First-principles data

With HSE06, we obtain for CaMgCl₄ (P-3m1, No. 164) a theoretical band gap of 6.51 eV.
With PBE, we obtain for Hf3ZrO8 (Cmmm) a theoretical band gap of 3.45 eV.
With PBE, we obtain for β-LaSc₃B₄O₁₂ a theoretical band gap of 4.35 eV.
With PBEsol, we obtain for In₂SbCl (Pmn2₁, No. 31) a theoretical band gap of 0.24 eV.
With r²SCAN0, we obtain for HfSiC₂ (P3m1, No. 156) a theoretical band gap of 2.83 eV.
Calculations on Na₄BrCl₃ (Pm-3m, No. 221) (+4.5% (001) biaxial strain, out-of-plane dimension fixed) with PBE yield a theoretical band gap of 4.44 eV.
Calculations on Na₂LiClBr₂ (P3m1, No. 156) (-2% (0001) biaxial strain) with PBEsol yield a theoretical band gap of 4.07 eV.
With LDA, we obtain for ZrWSSe3 (P3m1) (on the lattice of MoWSSe3) a theoretical band gap of 0.00 eV.
Calculations on hexagonal Laves phase Be₂V with SCAN yield a theoretical band gap of 0.00 eV.
With PBEsol, we obtain for Mo₃SiO₄ (Imm2, No. 44) (in the unit cell of Ti₃SiO₄) a theoretical band gap of 0.00 eV.
Calculations on ZrSiC₂ (P6₃mc, No. 186) with PBEsol yield a theoretical band gap of 0.79 eV.
With PBEsol, we obtain for Ga₂TeSe (P4/mmm, No. 123) a theoretical band gap of 0.00 eV. Experiment gives GaTe0.5Se0.5 (alloy, monoclinic, C2/m) a band gap of 1.8 eV (nanostructure, photoluminescence).
Calculations on monoclinic AlNbO4 (C2/m) (-4.5% biaxial strain in the (001) plane) with HSEsol yield a theoretical band gap of 5.20 eV.
Calculations on SnGeSi14 (P-42m) with PBE0@PBE yield a theoretical band gap of 1.45 eV.
Calculations on ZrTe2 (P63/mmc) with LDA (VWN) yield a theoretical band gap of 0.00 eV.
Calculations on chalcopyrite silver aluminum ditelluride with HSE06@PBE yield a theoretical band gap of 1.86 eV. In the lab, it shows a band gap of 2.2 eV (chalcopyrite).
Calculations on Y₃Si₆N₁₁ (P4bm, No. 100) (P = 1.5 GPa) with r2SCAN yield a theoretical band gap of 3.48 eV.
Calculations on L10 FeNi (P4/mmm, No. 123) with WC yield a theoretical band gap of 0.00 eV.
Calculations on MgLaLuO4 (I4mm) with SCAN yield a theoretical band gap of 3.36 eV.
With HSE06, we obtain for W₂SeTe₃ (P-6m2, No. 187) (P3m1-ordered, unlike-pair fraction 0%) a theoretical band gap of 0.51 eV.
Calculations on In₂Ga₂As₃Sb (Pm, No. 6) (+3% (001) biaxial strain) with PBEsol+D3(BJ) yield a theoretical band gap of 0.00 eV.
With PBEsol, we obtain for Pb₂InSbO₆ (P4/mmm, No. 123) (in the unit cell of Pb₂GaSbO₆) a theoretical band gap of 0.78 eV.
Calculations on GaAlN₂ (P3m1, No. 156) (+3% shear, axes [0001] and [1-100]) with HSE06@PBE yield a theoretical band gap of 3.83 eV.
Calculations on proustite silver orthothioarsenite (-1.5% [0001] uniaxial strain) with HSE06@PBE yield a theoretical band gap of 1.70 eV. In the lab, unstrained Ag3AsS3 (R3c) shows a band gap of 2.0 eV (approximate).
Calculations on Ga₃PAs₂ (P3m1, No. 156) (P3m1-ordered, unlike-pair fraction 33%) with RPBE yield a theoretical band gap of 0.87 eV.
Calculations on an atomically thin sheet of HfZrSn₄S₁₂ (uniaxial Δa/a0 = +2%, with a the shortest lattice vector) with LAK yield a theoretical band gap of 1.76 eV.
With TPSS, we obtain for yttrium sesquioxide (P-42₁c, No. 114) (+2.4% (110) biaxial strain, out-of-plane dimension fixed) a theoretical band gap of 3.67 eV. Experiment gives unstrained Y2O3 (Ia-3) a band gap of 5.5 eV.
Calculations on NaLiC₂ (Imm2, No. 44) with GW (G0W0 from PBE) yield a theoretical band gap of 5.68 eV.
With HSE06@PBE, we obtain for MgZnO2 (Cm) a theoretical band gap of 3.63 eV. Experiment gives Mg0.5Zn0.5O (alloy) a band gap of 4.5 eV (film, metastable solid solution).
With PBEsol, we obtain for K₂ZrWO₆ (P4/mmm, No. 123) (P = 3 GPa) a theoretical band gap of 0.00 eV.
With HSE06@PBE, we obtain for hafnium(IV) oxide (P4₂/nmc, No. 137) (uniaxially strained by +2% along [001], zero transverse strain) a theoretical band gap of 6.51 eV. In the lab, unstrained HfO2 (phase not stated) shows a band gap of 6.0 eV.
Calculations on cubic bismuth(III) fluoride with HSE06@PBE yield a theoretical band gap of 5.97 eV.